DFT results

compound; symmetry; system; functional; remark; result; experimental value
InSbS; C2/m; Te_S defect, 1 in 12; PBEsol+D3(BJ); doubtful: it includes the strain energy of another functional's geometry; substitutional energy 0.81 eV; -
TaCo6Al intermetallic; P-6m2; H_i (q = 0) defect, 24-atom cell; AM05; -; "mean density of states in a window of roughly ±0.4 eV centred on EF 1.236 states/eV per atom; near-EF spin polarization -46.68 %; M_tot per cell 15.88 Bohr magnetons; max. atomic spin moment ms 1.036 Bohr magnetons"; -
Ca2Co3O8; C2/m; Cl substituting for O (site 1 of 3), 1 in 16; HSE06; -; M_tot per cell 5 Bohr magnetons; -
GdFeC2; Amm2; -; HSE06; -; "mean density of states in a window of roughly ±0.2 eV centred on EF 0.207 states/eV per atom; near-EF spin polarization -1.32 %; max. atomic spin moment ms 6.990 Bohr magnetons"; -
Ni5Co5Cu intermetallic; Cm; -; PBEsol; -; average volume per atom 10.5 Å³/atom; -
LaGe; Cmcm; (100) surface, 11.3 Å film; HSE06; -; calculated band-gap energy 0.00 eV; bulk LaGe (Pnma): band gap 0 eV (metallic, no gap)
RuIrNi2Al4; R-3m; (11-20) surface, 4.1 Å film; HSE06; doubtful: it includes the strain energy of another functional's geometry; surface energy per unit area 2.04 J m-2; -
Al2In2N3P; P3m1; V_Al (q = 0) defect (site 1 of 2), 32-atom cell, from the pure elements; r²SCAN; -; energy of formation 4.73 eV; -
titanium palladium germanide (TiPdGe); P-62m; Sb_Pd defect, 1 in 9; HSE06; -; mean density of states in a window of roughly ±0.4 eV centred on EF 0.456 states/eV per atom; -
beta-MoMgO4; -; -; r²SCAN; -; ΔHf -2.49 eV atom⁻¹; formation enthalpy -329.9 kcal/mol (298 K)
NiCu2Al intermetallic; I-4m2; (100)-oriented surface, 7.2 Å film; r2SCAN+rVV10; -; surface energy per unit area 2.18 J m-2; -
magnesium manganese copper sulfide (MgMnCu2S4); I-42m; -; PBEsol; -; frequency of the lowest Γ-point optical mode (negative values denote imaginary frequencies) 68.08 1/cm; -
TaRh intermetallic; -; film, in (001) orientation,, about 11 Å thick ({0001} on the underlying hexagonal axes); PBEsol; -; work function φ 4.56 eV; -
W2RhAl5 intermetallic; P4/mmm; V_Al (q = 0) defect (next to 8 Al and 4 W), 32-atom cell; HSE06; -; mean density of states in a window of roughly ±0.4 eV centred on EF 0.516 states/eV per atom; -
Nb3Mo3CoCu intermetallic; R3; Li_Cu defect, 1 in 4; r²SCAN; -; "cell parameter a 7.038 angstrom; lattice parameter c 8.649 angstrom; mean distance between the dopant and its 12 nearest neighbours 2.799 angstrom; atomic volume change ΔΩ/Ω0 0.114 %"; -
TiTaB3; Cmcm; (001) surface, 7.7 Å film; HSE03; doubtful: it includes the strain energy of another functional's geometry; surface energy per unit area 3.99 J m-2; -
ordered TiMoS2.5Te1.5; P3m1; V_Te (q = 0) defect (site 3 of 3), 36-atom cell; r2SCAN+rVV10; -; mean density of states in a window of roughly ±0.4 eV centred on EF 0.520 states/eV per atom; -
Rh4PtAl5 intermetallic; P4/mmm; (110)-oriented surface, 8.3 Å film; PBEsol; -; work function φ 4.84 eV; -
manganese tin sulfide (Mn3Sn2S2); R-3m; V_Sn (q = 0) defect (6-fold site), 28-atom cell; HSE06; doubtful: the moment doesn't fit the electron count, so bands are partly filled on this k-mesh; "calculated E_LUMO − E_HOMO 0.000 eV; M_tot per cell 38.25 Bohr magnetons; max. atomic spin moment ms 3.370 Bohr magnetons"; -
La3PSe2; Immm; (001) surface, 6.4 Å film; PBEsol; -; mean density of states in a window of roughly ±0.2 eV centred on EF 0.373 states/eV per atom; -
rubidium lithium vanadium sulfide (Rb2LiVS4); Fddd; (010)-oriented surface, 9.8 Å film; r²SCAN; -; E_vac − E_CBM 4.26 eV; -
ordered W0.375Mo0.625; P4mm; Pb_Mo defect (site 2 of 4), 1 in 20; r²SCAN; -; "cell parameter a 4.483 angstrom; lattice parameter c 6.350 angstrom; mean distance between the dopant and its 8 nearest neighbours 2.836 angstrom; atomic volume change ΔΩ/Ω0 1.289 %"; -
vanadium iron antimonide (VFeSb); P6_3/mmc; neutral vanadium-on-Fe antisite, 36-atom cell, from the pure elements; r²SCAN; doubtful; energy of formation -1.20 eV; -
calcium copper oxide (CaCu6O8); Fm-3m; V_O (q = 0) defect, 30-atom cell; LDA; -; mean density of states in a window of roughly ±0.4 eV centred on EF 0.512 states/eV per atom; -
Ag2HgBr4; I-4; -; HSE06; -; average volume per atom 33.8 Å³/atom; -
GaPbBO4; Pnma; -; r²SCAN; -; "cell parameter a 7.047 angstrom; b 5.917 angstrom; lattice parameter c 8.261 angstrom"; a = 6.994, b = 5.893, c = 8.249 Å (X-ray diffraction, on the paper's own axes)
Ag2CuSnSe4; I-42m; (100) surface, 8.5 Å film; BEEF-vdW; -; work function φ 5.24 eV; -
CuRb4Si2O7; P-1; V_O (q = 0) defect (site 3 of 4), 28-atom cell, from the pure elements; r2SCAN+D4; doubtful: it includes the strain energy of another functional's geometry; energy of formation 5.79 eV; -
Au5Cu4Ga2 intermetallic; C2/m; -; PET-OMat-S (machine-learned potential); -; average volume per atom 15.5 Å³/atom; -
zirconium niobium sulfide (Zr3NbS8); R-3m; -; HISS; -; mean density of states in a window of roughly ±0.4 eV centred on EF 0.305 states/eV per atom; -
Pt5Se8Te2; P-3m1; Br substituting for Se (site 3 of 4), 1 in 24; r2SCAN+D3(BJ); -; "cell parameter a 3.797 angstrom; lattice parameter c 26.17 angstrom; mean distance between the dopant and its 3 nearest neighbours 2.733 angstrom; atomic volume change ΔΩ/Ω0 1.164 %"; -
titanium vanadium oxide (TiVO4); C2/m; (001)-oriented surface, 6.2 Å film; HSE06; -; net magnetization 0.17 μB/atom; -